With r²SCAN, we obtain for In2AlN2As (#156) a lowest optical phonon frequency at Γ (imaginary shown as negative) of 30.88 cm-1.
Calculations on In4PAs3 (R3m) (+4.5% biaxial strain in the (0001) plane) with GGA-PBEsol yield a strain-induced change in total energy of 37.70 meV per atom and a mean in-plane stress σ_∥ (positive = tensile) of 4.594 GPa.
With SevenNet-l3i5+D3(BJ) (machine-learned potential), we obtain for Gd2O2Se (#164) ([0001] axis strained uniaxially by +0.75%) (remark: without LO-TO splitting) a top zone-centre optical mode of 410 cm-1.
With rev-vdW-DF2, we obtain for TlI (#63) a volume per atom of 39.0 Å3/atom. As measured, it has a volume of 38.86 Å³/atom (diffraction).